First-principles data

With DFT-r2SCAN, we obtain for Zr₃Hf₆CsN₁₂ [C2/m] a net spin moment of 0.00 μB/atom. Calculations on the (121) surface of ScPtAu8 [P4/m] with RPBE yield a DFT-RPBE adsorption energy Ead of molecularly adsorbed O₂ of -1.72 eV. With a learned potential, on slabs that it relaxed and DFT didn't, we obtain for Rb₅NaAl₃O₁₂B₃ [P1] an area-weighted surface energy of the Wulff shape (MLIP-relaxed slabs, no DFT relaxation) of 0.55 J/m2, an area fraction of the dominant facet family in the Wulff shape (MLIP-relaxed slabs, no DFT relaxation) of 44 %, a flatness of the equilibrium crystal shape from slabs relaxed with a machine-learning potential rather than DFT of 1.71, a Wulff shape elongation (MLIP-relaxed slabs, no DFT relaxation) of 1.65 and a sphericity of the equilibrium crystal shape from slabs relaxed with a machine-learning potential rather than DFT of 0.82. Calculations on Cu₂Co₇FeTe₂ [P3m1] with DFT-r2SCAN yield a B0 of 57 GPa. With DFT-r2SCAN, we obtain for aluminum arsenide a crystallographic density Dx of 3.70 g/cm3 and an E_hull (compound itself excluded from the hull) of -631 meV per atom. In the lab, it shows a density of 3.76 g/cm³ (cubic, 300 K). Calculations on IrRe₃Y₂ [R3̄m] with DFT-r2SCAN yield a B0 of 210 GPa. Calculations on a (001)-oriented SnCrW surface [P4/nmm] with DFT-r2SCAN yield an electron work function of 4.44 eV. Calculations on GaAlN2 [Cmmm] with DFT-r2SCAN yield an enthalpy of formation of -1.09 eV atom⁻¹. With DFT-HSE06, we obtain for zinc aluminate [R3m] a volume per atom of 9.4 Å^3/atom. In the lab, ZnAl2O4 (Fd-3m) shows a volume of 9.44 Å³/atom (diffraction). Calculations on YGdRb₂O₄ [P2/m] with r2SCAN+rVV10 yield an enthalpy of formation of -2.97 eV atom⁻¹. With optB86b-vdW, we obtain for InH₂F₅ [P1̄] an enthalpy of formation of -2.06 eV atom⁻¹. With r2SCAN+rVV10, we obtain for HgTa₂₈Te₄Se₄ [P4̄2m] a shear modulus of elasticity of 28 GPa and an elastic modulus of 71 GPa. Calculations on Y2Si4N7 [Cm] with DFT-HSE06 yield a theoretical band-gap energy of 1.06 eV. With DFT-r2SCAN, we obtain for Hf₅Sb₃ [P6₃/mcm] a theoretical band-gap energy of 0.00 eV. Calculations on aluminum [Cm] with DFT-r2SCAN yield an enthalpy of formation of 0.06 eV atom⁻¹. Calculations on PbLi₂S₂ [P3̄m1] with DFT-HSE06 yield a theoretical minimum direct energy gap of 2.58 eV and a bandgap calculated with spin–orbit coupling (SOC) of 2.14 eV.